{"formula": "ordered Ga₀.₅Al₀.₅As₀.₅Sb₀.₅", "sg": "R3m", "xc": "HSE06@PBE", "calculated minimum direct band gap [eV]": 0.807}
{"formula": "NaIn₂", "sg": "I4/mmm", "xc": "MACE-MPA-0 (machine-learned potential)", "average volume per atom [Å3/atom]": 26.9}
{"formula": "Sr₃Ti₂SnO₉", "sg": "P4/mmm", "xc": "SevenNet-l3i5 (machine-learned potential)", "E_f [eV/atom]": -2.82}
{"formula": "ordered In₀.₈Al₀.₂P₀.₆As₀.₄", "sg": "R3m", "case": "(0001) in-plane biaxial strain of -2.4%, no out-of-plane cell relaxation", "xc": "DFT-PBE", "calculated minimum direct band gap [eV]": 0.402}
{"formula": "K₂AuSbCl₆", "sg": "Fm3̄m", "xc": "LAK", "remark": "doubtful: it includes the strain energy of another functional's geometry", "E_f [eV/atom]": -1.35}
{"formula": "2H-WSe2", "sg": "P63/mmc", "xc": "rVV10", "average volume per atom [Å3/atom]": 21.5, "observed": "volume 20.15 Å³/atom (diffraction)"}
{"formula": "AgCuIn₄", "sg": "I422", "case": "uniaxially strained by +1% along [001]", "xc": "DFT-r2SCAN", "near-Fermi-level density of states (DOS, window half-width ≈ 0.2 eV) [states/eV per atom]": 0.377, "E_strained − E_unstrained [meV per atom]": 0.299, "σ (uniaxial, tension positive) [GPa]": 0.386}
{"formula": "ordered PbSe₀.₂₅S₀.₇₅", "sg": "Pm3̄m", "xc": "PET-OMat-S (machine-learned potential)", "E_f [eV/atom]": -0.55}
{"formula": "Al₃NPAs", "sg": "P3m1", "xc": "PET-OMat-S (machine-learned potential)", "Hill-averaged shear modulus GH [GPa]": 37.43, "VRH Young's modulus [GPa]": 98.37, "C11 [GPa]": 126.7, "C12 [GPa]": 62.09, "C13 [GPa]": 57.56, "C33 [GPa]": 198.0}
{"formula": "cubic WO₃", "case": "-3% strain along the [110] axis, no transverse cell relaxation", "xc": "DFT-PBEsol", "average nearest-neighbor distance ⟨dNN⟩ [Å]": 1.879, "shortest O–neighbor distance in the first coordination shell [Å]": 1.872, "longest center-to-vertex distance in the O coordination polyhedron [Å]": 1.901}
{"formula": "BiSbSe₂Te", "case": "2D sheet, isotropic in-plane strain of -2%", "xc": "PBE0@PBE", "calculated minimum direct band gap [eV]": 2.206}
{"formula": "Ga₂Al₂PN₃", "sg": "Amm2", "case": "Ama2-type ordering", "xc": "MACE-MPA-0 (machine-learned potential)", "average volume per atom [Å3/atom]": 13.2}
{"formula": "Cu₂MgSnS₄", "sg": "P3̄m1", "xc": "SCAN", "near-Fermi-level density of states (DOS, window half-width ≈ 0.2 eV) [states/eV per atom]": 0.622}
{"formula": "Co2AgCu2", "sg": "R-3m", "xc": "vdW-DF", "remark": "doubtful: it includes the strain energy of another functional's geometry", "E_f [eV/atom]": 0.24}
{"formula": "HfSi3C4", "sg": "P3m1", "xc": "GFN1-xTB (tight binding)", "remark": "doubtful", "average electron effective mass [m_0]": 5.06}
{"formula": "In2Al2GaSb5", "sg": "C2", "xc": "DFT-PBE", "calculated minimum direct band gap [eV]": 0.213}